DFT results

- trigonal GaIn3Se3S (P3m1, No. 156): PET-OMAD-S+D3(BJ) (machine-learned potential) lowest zone-center optical phonon frequency (negative if imaginary) 21.96 cm⁻¹
- trigonal Sn3GeS2Se6 (P-3m1, No. 164), biaxial ε∥ = +0.8%, (0001) plane: PBE+D3(BJ) mean atomic volume 24.1 Å³ per atom
- orthorhombic ordered InP0.5As0.5 (Ima2, No. 46): GFN1-xTB (tight binding) polycrystalline shear modulus in the Voigt-Reuss-Hill approximation 18.94 GPa, E_Hill 51.42 GPa, maximum zone-centre phonon frequency ω_max of the modelled cell 328.7 cm⁻¹, energy relative to the R3m ordering -2.206 meV per atom, Voigt-Reuss-Hill Poisson ratio ν_VRH 0.357, hardness (Vickers, empirical estimate) 2.861 GPa
- tetragonal ZrAl2BaO6 (P4/mmm, No. 123): LDA mean atomic volume 10.2 Å³ per atom
- orthorhombic TaY3O7 (Cmcm, No. 63), biaxial ε∥ = -1%, (001) plane: PET-OMat-S (machine-learned potential) mean atomic volume 13.3 Å³ per atom; vs observed: unstrained TaY3O7 (C2221): volume 13.17 Å³/atom (diffraction)
- cubic CuAgPd2 (Fm-3m, No. 225): WC average Fermi velocity 3.155 10⁵ m/s
- rhombohedral CrW4 (R-3m, No. 166), biaxial ε∥ = -3%, (11-20) plane: PBE mean atomic volume 14.8 Å³ per atom
- Ba2Si3Ge (P-1): PBEsol mean atomic volume 25.5 Å³ per atom
- ordered BiBr1.5I1.5, two-dimensional crystal, in-plane uniaxial ε = +4.8%, ⊥ shortest lattice translation: PBE (remark: doubtful) E_vac − E_VBM 6.78 eV
- rhombohedral GaAlO3 (R3c, No. 161): r2SCAN calculated band gap 4.33 eV; vs observed: GaAlO3 (alloy, R-3c): band gap 6.45 eV (film, XPS energy-loss onset)
- monoclinic NiPtGeSi (P21, No. 4): PET-OMat-S (machine-learned potential) (remark: without LO-TO splitting) highest-frequency Γ mode without LO–TO splitting 356 cm⁻¹
- cubic ordered Al0.25Ga0.75P (P-43m, No. 215), biaxial ε∥ = -1.5%, (001) plane: PBEsol mass density 3.764 g/cm³, avg. NN distance rNN 2.345 Å, minimum first-shell distance around P 2.344 Å, longest center-to-vertex distance in the P coordination polyhedron 2.348 Å, strain perpendicular to the (001) plane 1.372 %
- trigonal V10BC9 (P3m1, No. 156): PBE lattice parameter a 3.436 Å, cell parameter along the c axis 20.38 Å
- trigonal SnSi5 (P3m1, No. 156), at the lattice parameters of GeSi5: GFN1-xTB (tight binding) polycrystalline shear modulus in the Voigt-Reuss-Hill approximation 32.73 GPa, E_Hill 88.58 GPa, c11 148.6 GPa, c12 78.53 GPa, c13 68.40 GPa, c33 177.7 GPa
- orthorhombic Al3Mg (Cmmm, No. 65), biaxial ε∥ = +1.5%, (001) plane: MACE-MPA-0 (machine-learned potential) lowest zone-center optical phonon frequency (negative if imaginary) 81.89 cm⁻¹
- rhombohedral AlInAsSb (R3m, No. 160), at the lattice parameters of GaAlAsSb: PBE (remark: without LO-TO splitting) highest-frequency Γ mode without LO–TO splitting 374 cm⁻¹